Calculated properties

ordered Mg0.75Zn0.25S0.75Te0.25 in R3m was studied in DFT-PBEsol, where its mean atomic volume equals 24.0 Å^3/atom.
ordered Sc0.25In0.5Al0.25N in R3m (+1% biaxial strain in the (0001) plane) was studied in PET-MAD-S 1.6+D3(BJ) (machine-learned potential), where its mean atomic volume equals 11.2 Å^3/atom.
Within DFT-PBEsol, Sc3InO6 in P-3m1 is found to have a mean atomic volume of 12.4 Å^3/atom.
Within r2SCAN+D3(BJ), Sc2ZnO4 in R3m is found to have a mean atomic volume of 12.1 Å^3/atom.
Within r2SCAN+SOC, ordered In0.75Ga0.25Bi in P-4m2 is found to have a mean atomic volume of 37.4 Å^3/atom.
Within DFT-PBEsol, BaSrAu2Ga2Sn4 in Amm2 is found to have a mean atomic volume of 25.1 Å^3/atom.
InB4N3P2 in Imm2 was studied in DFT-r2SCAN, where its mean atomic volume equals 10.2 Å^3/atom.
Within MS2, Al2NP in Pmn21 (at 3 GPa) is found to have a mean atomic volume of 14.2 Å^3/atom.
Within PET-OMat-S (machine-learned potential), Al7As5Sb2 in R3m (at 6 GPa) is found to have a mean atomic volume of 23.3 Å^3/atom.
Ge3Si11 in R3m (+1.6% uniaxial strain along [1-100]) was studied in PET-OMat-S (machine-learned potential), where its mean atomic volume equals 21.2 Å^3/atom.
Within DFT-r2SCAN, MgBe3S2Te2 in Amm2 is found to have a mean atomic volume of 20.5 Å^3/atom.
AuInPd2 in P4/mmm was studied in MS2, where its mean atomic volume equals 16.4 Å^3/atom.
Within DFT-HSE06, CoNi7 in Fm-3m is found to have a mean atomic volume of 11.0 Å^3/atom.
Within DFT-r2SCAN, Na2O in Fm-3m is found to have a mean atomic volume of 13.7 Å^3/atom. As measured, it has a volume of 14.25 Å³/atom (diffraction).
Within DFT-r2SCAN, ordered BaGaAlSe1.5S2.5 in P1 is found to have a mean atomic volume of 27.2 Å^3/atom.
Mg2TaIn in P4/mmm was studied in PET-OMat-S (machine-learned potential), where its mean atomic volume equals 19.7 Å^3/atom.